DFT results

Q: What does DFT (LDA) give for K2BiIO6 (Fm-3m)?
A: The calculated band gap is 1.4 eV.

Q: What does r2SCAN+D3(BJ)-ATM give for monoclinic CsHS (P21/m, no. 11)?
A: The calculated band gap is 3.7 eV.

When MgO (rock salt, Fm-3m) is measured, the band gap is 7.7 eV.
Task: estimate the DSH result for MgO (P42/mnm).
Answer: calculated band gap 7.3 eV

Q: What does HSE06+D3(BJ) give for monoclinic TeSe2 (C2/m, no. 12)?
A: The calculated band gap is 0.4 eV.

Q: What does HISS+SOC give for trigonal ZnCd5Te6 (P31m, no. 157)?
A: The calculated band gap is 1.6 eV.

Task: estimate the HSEsol result for RbInSbH (P3m1) (on the lattice of RbGaSbH).
Answer: calculated band gap 1.8 eV

Q: What does DFT-HSE06 give for tetragonal TiZn (P4/mmm, no. 123)?
A: The calculated band gap is 0.0 eV.

Q: What does AM05 give for LaRuCo2 (C2/m)?
A: The calculated band gap is 0.0 eV.

Experiment gives unstrained WS2 (3R, R3m) an optical gap of 2.07 eV.
Q: What does rMS-RPBEl give for 3R-WS2 (R3m, no. 160) (uniaxial [11-20] strain of +3.6%, laterally clamped)?
A: The calculated band gap is 0.9 eV.

Task: estimate the r2SCANh result for Ag2HgGeS2Te2 (C2) (-4.5% uniaxial strain along [010]).
Answer: calculated band gap 0.7 eV

In experiments on BaSe3 (P-421m), the band gap is 1.6 eV (powder, optical absorption edge).
Task: estimate the HSE12s result for BaSe3 (Cmcm).
Answer: calculated band gap 1.1 eV

Q: What does r2SCAN+rVV10 give for rhombohedral Lu2PbCl2 (R-3m, no. 166)?
A: The calculated band gap is 0.0 eV.

Task: estimate the HSE06+D3 result for trigonal BiTeF (P3m1, no. 156) (uniaxial [11-20] strain of +1.6%, laterally clamped) (remark: doubtful: a control may not isolate what it is meant to, or may not be quite as described).
Answer: calculated band gap 1.6 eV

Q: What does DFT-PBEsol give for Cs2Se (Fdd2)?
A: The calculated band gap is 1.9 eV.

Q: What does DFT-HSE06 give for GeSiO4 (I-4) (on the lattice of SnSiO4)?
A: The calculated band gap is 6.2 eV.

Task: estimate the DFT-r2SCAN result for orthorhombic BaCaBeSb2 (Cmc21, no. 36) (pressure: 0.5 GPa).
Answer: calculated band gap 0.4 eV